DFT results

| crystal | space group | case | functional | remark | result | experimental value |
|---|---|---|---|---|---|---|
| ordered Mg₇Al₀.₅Ga₀.₅ | #38 | +3% shear, axes [100] and [001] | DFT (r2SCAN) | - | calculated band gap Eg 0.00 eV | - |
| ZnSiN₂ | #160 | biaxially strained by -2.4% in the (0001) plane | DFT-PBEsol | - | strain energy 16.23 meV/atom; mean in-plane stress σ∥ (positive = tensile) -10.51 GPa | - |
| CoNi3Si2 | P21/m | - | DFT-PBEsol | - | lattice parameter along the a axis 4.948 Å; b lattice parameter 3.651 Å; c lattice constant 7.003 Å; crystallographic density Dx 7.644 g/cm³; avg. NN distance rNN 2.290 Å; lattice parameter β (conventional cell) 90.23 degrees | - |
| Sn3Ge2Pb | P3m1 | - | WC | - | calculated band gap Eg 0.00 eV | - |
| TaSiGe₂ | #115 | - | r2SCAN+SOC | - | density of electronic states g(E) within roughly 0.2 eV on either side of the Fermi level 0.706 states/eV per atom; Fermi-surface average of vF 3.435 10⁵ m/s | - |
| MnFePt₆ | #123 | - | DFT-PBEsol | - | density of electronic states g(E) within roughly 0.2 eV on either side of the Fermi level 0.843 states/eV per atom; spin polarization ratio near the Fermi energy -0.02 %; maximum local spin moment 3.626 Bohr magnetons | - |
| h-BN | #194 | biaxially strained by -1.2% in the (0001) plane | DFT (LDA) | - | strain energy 9.172 meV/atom; mean in-plane stress σ∥ (positive = tensile) -14.40 GPa | - |
| MgAg₂ | #227 | - | PET-MAD-S 1.6 (machine-learned potential) | - | bulk modulus K 72 GPa | - |
| Lu2CH2 | I-4m2 | - | rev-vdW-DF2 | - | calculated direct gap Eg,dir 1.365 eV | - |
| Mg₂Ge₃O₈ | #186 | - | DFT-PBE | - | volume 10.7 Å³/atom | - |
| Sn₂SiGeO₈ | #71 | biaxially strained by +3% in the (001) plane | PBE0@PBE | - | calculated band gap Eg 2.76 eV | - |
| Ca2NH | P-3m1 | on the lattice of Ca2NF | HSE06@PBE | - | calculated direct gap Eg,dir 3.001 eV | - |
| W₂Mo₂Se₃Te₅ | #156 | uniaxial ε_[0001] = +2%, ε⊥ = 0 | GLLB-SC | - | electron effective mass m* 0.44 m0 | - |
| Zn₃FeBr₈ | - | 2D sheet | DFT (r2SCAN) | - | work function 5.37 eV | - |
| LiInO₂ | #194 | - | DFT (r2SCAN) | doubtful: it includes the strain energy of another functional's geometry | formation enthalpy -1.86 eV/atom | - |
| VWGe2Si2 | P4/mmm | +2% biaxial strain in the (001) plane, other dimensions held | DFT (r2SCAN) | - | avg. NN distance rNN 2.574 Å; d_min(Ge–first shell) 2.606 Å; d_max from Ge to its first coordination shell 2.749 Å | - |
| rock salt MnTe | - | - | DFT-PBEsol | not the ground state | calculated band gap Eg 0.00 eV | MnTe (P63/mmc): band gap = 1.3 eV (roughly, an indirect gap, at liquid-helium temperature, on a bulk sample) |
| Ca₂ZnO₂Cl₂ | #139 | P = 10 GPa | PBE0@PBE | - | calculated band gap Eg 4.76 eV | - |
| ordered ReS₁.₅Te₀.₅ | #156 | - | MACE-MPA-0 (machine-learned potential) | doubtful: it includes the strain energy of another functional's geometry | formation enthalpy -0.14 eV/atom | - |
| Mg5ZnS6 | Cmmm | - | DFT (r2SCAN) | doubtful | electron effective mass m* 0.43 m0 | - |
| Sn₂Ge₂SeSTe₂ | #6 | biaxially strained by +1.5% in the (001) plane | rev-vdW-DF2 | doubtful | c lattice constant 11.08 Å; crystallographic density Dx 5.562 g/cm³; avg. NN distance rNN 2.712 Å; d_min(Sn–first shell) 2.650 Å; d_max from Sn to its first coordination shell 2.941 Å; out-of-plane strain normal to (001) -1.944 % | - |
| Na3Au | Fm-3m | - | DFT-PBEsol | - | wavenumber of the lowest-lying optical phonon at the Brillouin zone centre (negative if imaginary) 72.10 1/cm | - |
| h-ScN | - | - | DFT (LDA) | - | Hill shear modulus 73.51 GPa; Young's modulus (Voigt–Reuss–Hill average) 194.4 GPa; ν (Hill average) 0.322; polycrystalline P-wave velocity 8.572 km/s; transverse elastic wave velocity in the polycrystal 4.390 km/s | - |
| TaW | #10 | - | DFT-PBE | - | minimum W–neighbor distance d_min 2.710 Å | - |